First-principles data

SnP$_2$S$_6$ (#146) by revPBE+D3 => computed band gap 1.28 eV [experiment: band gap = 2.3 eV (layered rhombohedral R3, single crystal, UV-Vis-NIR transmission)]
ZrCl$_3$ (#193) by vdW-DF3-opt2 => computed band gap 0.00 eV
BaCu$_2$GeS$_4$ (#152) by optB86b-vdW => computed band gap 1.03 eV [experiment: band gap = 2.47 eV (powder)]
delafossite LaCuO$_2$ (#166) by HSE06+D3 => computed band gap 3.92 eV
Y$_3$Sc$_2$Al$_3$O$_{12}$ (#230) by rVV10 => computed band gap 4.21 eV [experiment: band gap = 6.0 eV (garnet, 298 K)]
orthorhombic PdS$_2$ by SCAN => computed band gap 0.47 eV [experiment: band gap = 0.7 eV]
triclinic RuP$_4$, on the r2SCAN structure by an optimally tuned hybrid with spin-orbit coupling => computed band gap 1.64 eV [experiment: band gap = 0.64 eV (h, triclinic, powder, 400 to 550 K, thermal gap, twice the resistivity activation energy, resistivity vs temperature)]
CaTaO$_2$N (#26), on the r2SCAN structure by HISS => computed band gap 3.19 eV [experiment: CaTaO2N (perovskite, Pnma): band gap = 2.4 eV]